Computed values

According to PET-OMat-S (machine-learned potential), BaSe3 in P-421m (-3% uniaxial strain along [100]) has a volume of 29.5 Å³ per atom. Experimentally, unstrained BaSe3 (P-421m) has a volume of 28.15 Å³/atom (diffraction).
According to r2SCAN+rVV10, MoReTe4 in Cm (remark: doubtful: it includes the strain energy of another functional's geometry) has a formation energy from the elements of -0.07 eV/atom.
According to SCAN, ZrPbSr<sub>2</sub>O<sub>6</sub> in Fm-3m, cubic has an electron band mass of 0.37 mₑ.
According to SevenNet-0 (machine-learned potential), ordered NiGe<sub>0.25</sub>Si<sub>0.75</sub> in Pm, monoclinic has a Voigt–Reuss–Hill shear modulus of 35.58 GPa and a Hill Young's modulus E<sub>H</sub> of 99.24 GPa.
At the PBEsol+D3 level, ordered NaBiS<sub>1.5</sub>Te<sub>0.5</sub> in Cm, monoclinic (-0.8% uniaxial deformation along [100]) shows a direction-averaged hole mass m<sub>h</sub> (harmonic mean) of 0.722 mₑ.
According to PET-OMat-S (machine-learned potential), tetragonal silicon disulfide in I-42d, tetragonal ((001) plane strained biaxially by +0.75%) (remark: without LO-TO splitting) has a maximum zone-center phonon frequency (no LO-TO splitting) of 527 1/cm. When unstrained SiS2 (bulk chain structure of edge-sharing tetrahedra, Ibam) is measured, the highest zone-centre phonon is 630 cm⁻¹ (Raman).
At the GGA-PBEsol level, SnZrPb<sub>2</sub>O<sub>6</sub> in R3m, rhombohedral shows a volume of 14.2 Å³ per atom.
According to GGA-PBE, a sheet of GeSe (+2% biaxial strain in its plane) has a minimum optical phonon frequency ω<sub>min</sub> at the Γ point (imaginary modes negative) of 71.08 1/cm.